At the GGA-PBE level, TiSiO4 (Pmma) (+2.25% biaxial strain in the (001) plane, other dimensions held) shows a mean distance to the nearest neighbour of 1.711 Å, a shortest distance from Si to its first shell of neighbours of 1.653 Å and a longest distance from Si to its first shell of neighbours of 1.659 Å.
At the GGA-PBE level, ordered Sc0.6Al0.4N (R-3m) shows a hole mass (harmonic mean over directions) of 0.451 m_e.
At the GGA-PBEsol level, RbCuTe (P4/nmm) shows a lowest optical phonon at the zone centre (negative if imaginary) of -39.26 cm⁻¹.
At the r²SCAN level, a sheet of GeSSe (+1.2% uniaxial strain in its plane, at right angles to a shortest lattice vector) shows an energy relative to the unstrained cell of 1.030 meV/atom and a uniaxial stress, positive in tension of 0.983 N/m.
According to HSE, BaGaGeH (P3m1) has a calculated smallest direct gap of 0.843 eV.
At the GGA-PBEsol level, a sheet of BiSb3Se6 (+1.5% biaxial strain in its plane) shows a mean distance to the nearest neighbour of 2.811 Å, a height between the outermost atoms of 6.793 Å, a shortest distance from Sb to its first shell of neighbours of 2.722 Å and a longest distance from Sb to its first shell of neighbours of 3.066 Å.
According to GGA-PBE, HgMn3Te4 (P-3m1) has a net moment of 1.37 μB per atom.
At the PET-MAD-S 1.6 (machine-learned potential) level, ordered Al0.5Ga0.5P (P3m1) (biaxially strained by +1% in the (0001) plane) shows a volume of 20.8 Å³ per atom.
According to GGA-PBEsol, Y3TiO6 (P-62m) (+2% biaxial strain in the (0001) plane) has a volume of 17.2 Å³ per atom.
According to SevenNet-0 (machine-learned potential), Ge6Si5C (P3m1) has a bulk modulus of 71 GPa.
According to GGA-PBEsol, InSn (P63/mmc) (-0.5% biaxial strain in the (11-20) plane) has a lowest optical phonon at the zone centre (negative if imaginary) of 76.75 cm⁻¹.
According to GGA-PBE, MgSO4 (Cmcm) has a longest distance from O to its first shell of neighbours of 1.512 Å.
According to GGA-PBE, ordered Sn0.5Si0.5O2 (F-43m) has a volume of 22.7 Å³ per atom.
According to GGA-PBEsol, a nanosheet of CdO has a work function of 4.15 eV.
According to GGA-PBEsol, Al7Ga2P3As6 (Cm) (-4.5% axial strain along [100] at fixed cross-section) has a mean electron mass of 0.32 electron masses.
At the GGA-PBE level, rock-salt SnSe (biaxially strained by -1% in the (001) plane) shows an energy relative to the unstrained cell of 2.395 meV/atom and a mean in-plane stress, positive in tension of -1.420 GPa.
At the MACE-MPA-0 (machine-learned potential) level, Pb2ZrSnO6 (Pmm2) shows a lowest optical phonon at the zone centre (negative if imaginary) of -67.19 cm⁻¹.
In the lab, unstrained ZnS (P63mc) shows a hole mass of 1.4 m_e (along c, top). According to GLLB-SC, 2H-ZnS (uniaxial strain ∥ [1-100]: +1.5%) has a hole mass (harmonic mean over directions) of 0.569 m_e.
At the GGA-PBEsol level, W3Ti5Si6Ge2 (Pmm2) shows a volume of 14.8 Å³ per atom.
At the optB88-vdW level, ordered W0.5Mo0.5PI (Pmc21) shows a density of states within about 0.4 eV of the Fermi level of 0.583 states/eV per atom.
According to GFN1-xTB (tight binding), BP (P63/mmc) (remark: doubtful: it relaxed to a cell whose proportions differ from the given one's by over 8%) has a density of states within about 0.2 eV of the Fermi level of 0.455 states/eV per atom, a mean Fermi velocity of 8.795 10⁵ m/s and an energy relative to the zinc blende structure of 1082 meV/atom.
According to PET-OMat-S (machine-learned potential), Ta3VO10 (Pm) (uniaxial strain ∥ [100]: +2%) has a volume of 13.9 Å³ per atom.
According to PET-MAD-S 1.6 (machine-learned potential), TiWCN (Cm) has a volume of 10.1 Å³ per atom.
At the r²SCAN level, PbGe4Si7 (Cm) shows a shear modulus (Hill average) of 54.72 GPa, a Young's modulus (Hill average) of 133.2 GPa, a Poisson's ratio (Hill average) of 0.217, a longitudinal speed of sound in a polycrystal of 5.930 km/s, a transverse speed of sound in a polycrystal of 3.564 km/s and an elastic Debye temperature of 416.9 K.